Computed values

| Crystal | Space group | Theory | Calculated bandgap energy [eV] | expt. |
|---|---|---|---|---|
| orthorhombic CaAl2HfO6 | Imm2 | HSE06@PBE | 6.05 | - |
| tetragonal Al2GaN3 | I4/mmm | PBEsol0 | 4.64 | Al2GaN3 (alloy, P63mc): band gap 4.87 eV (film, optical transmittance and reflectance) |